Computed values

γ-copper(I) chloride | RPBE (remark: of the electrons alone, at long wavelengths) | refraction index: 2.20 | birefringence δ: 0.000 [experiment: refractive index = 2 (at 600 nm, 298 K)]
rock-salt NaBr [Fm-3m], on the r2SCAN+rVV10 structure | r2SCAN+rVV10 with independent particles and G0W0's gap, at 589 nm | refraction index: 1.62 | birefringence δ: 0.000 [experiment: refractive index = 1.641 (NaCl type, at 589 nm, 291 K)]
tetragonal spinel lithium zinc niobate [P4<sub>3</sub>22] | HSE06 (remark: of the electrons alone, at long wavelengths) | refraction index: 1.98 | birefringence δ: 0.0346
BIBO (bismuth triborate) | revPBE (remark: it relaxed far from the starting structure; of the electrons alone, at long wavelengths) | refraction index: 1.80 | birefringence δ: 0.184 [experiment: refractive index = 1.917 (single crystal, at 1064 nm, greatest principal value, 298 K)]
Ca<sub>2</sub>ZnSi<sub>2</sub>O<sub>7</sub> [P-42<sub>1</sub>m] | r2SCAN0 (remark: of the electrons alone, at long wavelengths) | refraction index: 1.64 | birefringence δ: 0.00770 [experiment: refractive index = 1.6718 (hardystonite, at 589 nm, in the basal plane)]
zinc-blende gallium arsenide | r2SCANh (remark: of the electrons alone, at long wavelengths) | refraction index: 3.28 | birefringence δ: 0.000 [experiment: refractive index = 3.37 (at 1600 nm)]
Sr(NO3)2 [Pa-3] | revPBE (remark: of the electrons alone, at long wavelengths) | refraction index: 1.54 | birefringence δ: 0.000 [experiment: refractive index = 1.59 (at 589 nm)]
zinc-blende aluminum arsenide | r²SCAN (remark: of the electrons alone, at long wavelengths) | refraction index: 2.87 | birefringence δ: 0.000 [experiment: refractive index = 3.3 (zincblende, wavelength between 540 and 590 nm)]
calcite-type magnesium carbonate | HSE06 (remark: of the electrons alone, at long wavelengths) | refraction index: 1.62 | birefringence δ: 0.171 [experiment: refractive index = 1.65 (magnesite, at 589 nm, mean of the principal indices), size of the birefringence = 0.202 (magnesite, single crystal, at 589 nm)]
hexagonal cadmium selenide, structure from r2SCAN with the rVV10 vdW correction | r2SCAN+rVV10 with independent particles and G0W0's gap (remark: at long wavelengths) | refraction index: 2.42 | birefringence δ: 0.00925 [experiment: refractive index = 2.64, size of the birefringence = 0.019 (single crystal, positive (ne > no))]
lithium metagermanate [Cmc2<sub>1</sub>] | r2SCAN+D3 (remark: of the electrons alone, at long wavelengths) | refraction index: 1.69 | birefringence δ: 0.0352 [experiment: refractive index = 1.73 (orthorhombic, at 589 nm, single value)]
Cs<sub>2</sub>W<sub>3</sub>O<sub>9</sub>(TeO<sub>3</sub>) [P6<sub>3</sub>] | RPBE (remark: it relaxed far from the starting structure; of the electrons alone, at long wavelengths) | refraction index: 1.98 | birefringence δ: 0.227
orthorhombic germanium selenide | revPBE (remark: it relaxed far from the starting structure; of the electrons alone, at long wavelengths) | refraction index: 2.63 | birefringence δ: 1.47 [experiment: refractive index = 4.25 (at 589 nm)]
monoclinic gallium telluride | B3LYP (remark: it relaxed far from the starting structure; of the electrons alone, at long wavelengths) | refraction index: 2.23 | birefringence δ: 0.952
wurtzite aluminum nitride | revPBE (remark: of the electrons alone, at long wavelengths) | refraction index: 2.14 | birefringence δ: 0.0521 [experiment: refractive index = 2.15 (wurtzite, 300 K, infrared)]
alpha-lithium iodate, single point on the r2SCAN geometry | r2SCAN with independent particles and G0W0's gap, at 589 nm | refraction index: 1.88 | birefringence δ: 0.198 [experiment: refractive index = 1.86 (single crystal), size of the birefringence = 0.1406 (α, single crystal, at 1060 nm)]
X2-Y2SiO5 [C2/c] | PBE+D3 (remark: of the electrons alone, at long wavelengths) | refraction index: 1.87 | birefringence δ: 0.0292 [experiment: refractive index = 1.8 (at 420 nm, at emission peak wavelength)]
orthorhombic terbium manganite | PBE (remark: of the electrons alone, at long wavelengths) | refraction index: 2.82 | birefringence δ: 0.291
beta-cadmium diphosphide | HSE06+D3 (remark: of the electrons alone, at long wavelengths) | refraction index: 2.86 | birefringence δ: 0.0880 [experiment: refractive index = 3.281 (single crystal, at 632.8 nm, along c, 293 K)]
rutile zinc fluoride [P4<sub>2</sub>/mnm] | PBE+D3 (remark: of the electrons alone, at long wavelengths) | refraction index: 1.60 | birefringence δ: 0.0351 [experiment: refractive index = 1.497 (rutile, single crystal)]
BiTeI [P3m1], on the r2SCAN+rVV10 structure | r2SCAN+rVV10 with independent particles and HSE06's gap (remark: at long wavelengths) | refraction index: 3.36 | birefringence δ: 0.220
scheelite-type barium molybdate [I4<sub>1</sub>/a], structure from r2SCAN with the rVV10 vdW correction | r²SCAN (remark: of the electrons alone, at long wavelengths) | refraction index: 1.85 | birefringence δ: 0.00469
barite (barium sulfate) | B3LYP (remark: of the electrons alone, at long wavelengths) | refraction index: 1.61 | birefringence δ: 0.0124 [experiment: refractive index = 1.636 (barite, at 589 nm, single value), size of the birefringence = 0.012 (barytes, at 589 nm, gamma minus alpha)]
lithium fluoride [Fm-3m], crystal structure from r2SCAN with D4 dispersion | r²SCAN (remark: of the electrons alone, at long wavelengths) | refraction index: 1.41 | birefringence δ: 0.000 [experiment: refractive index = 1.3832 (at 1500 nm, 296.75 K)]